TM run on Cr3Ir13 (#38) finished: DOS within ~0.4 eV of EF = 0.913 states/eV per atom, degree of spin polarisation around EF = 10.07 %, highest spin moment of any atom = 1.860 μ_B
r2SCAN run on MoFe7 (#187) (remark: doubtful: it relaxed to a cell whose proportions differ from the given one's by over 8%) finished: lowest optical-branch frequency at the BZ center (negative for an imaginary mode) = -102.8 cm^-1
LDA run on Li2CN2 (I4/mmm), +1% biaxial strain in the (001) plane (remark: without LO-TO splitting) finished: top zone-centre optical mode = 2089 cm^-1; vs measured: unstrained Li2CN2 (I4/mmm): highest zone-centre phonon = 2035 cm⁻¹ (powder, diffuse-reflectance FTIR)
rSCAN run on Nb3TiO8 (#47) finished: calculated band gap = 0.00 eV